We ran r2SCAN+rVV10 on Nb2NiAl3 [R-3m] and found that its cell volume per atom is 15 Å^3/atom.
When orthorhombic Ni3Y4Ge [Pmm2] is calculated with r2SCAN, the cell volume per atom is 21 Å^3/atom.
We ran HSE06 on alpha-V2Zn2O7 [C2/c] and found that its cell volume per atom is 13 Å^3/atom. In experiments on V2Zn2O7 (C2/m), the volume is 12.71 Å³/atom (diffraction).
When NaCl-type HfC is calculated with r2SCAN, the cell volume per atom is 12 Å^3/atom.